How well do first-principles methods describe CsDyZnTe3 (Cmcm)?

Band gap
- calculated, r²SCAN+U, with Dy³⁺ and U = 5 eV, on the r²SCAN+rVV10 structure: 1.56 eV
- measured: 2.12 eV (approximate value)

Volume
- calculated, HSEsol: 35.27 Å³/atom
- calculated, PBE0: 37.06 Å³/atom
- calculated, PBEsol: 34.87 Å³/atom
- calculated, HSE06+D3: 33.52 Å³/atom
- calculated, revTPSS: 36.28 Å³/atom
- calculated, PBE: 37.59 Å³/atom
- calculated, r²SCAN: 36.77 Å³/atom
- calculated, optB86b-vdW: 35.23 Å³/atom
- calculated, BLYP: 40.85 Å³/atom
- calculated, LDA: 33.15 Å³/atom
- calculated, BEEF-vdW: 38.23 Å³/atom
- calculated, B3LYP: 39.65 Å³/atom
- calculated, rev-vdW-DF2: 35.39 Å³/atom
- calculated, HSE06: 37.14 Å³/atom
- measured: 35.46 Å³/atom (153 K, diffraction)

Density
- calculated, PBE: 5.47 g/cm³
- calculated, r²SCAN+rVV10: 5.81 g/cm³
- calculated, r²SCAN: 5.6 g/cm³
- measured: 5.803 g/cm³ (orthorhombic, 153 K, calculated from X-ray cell)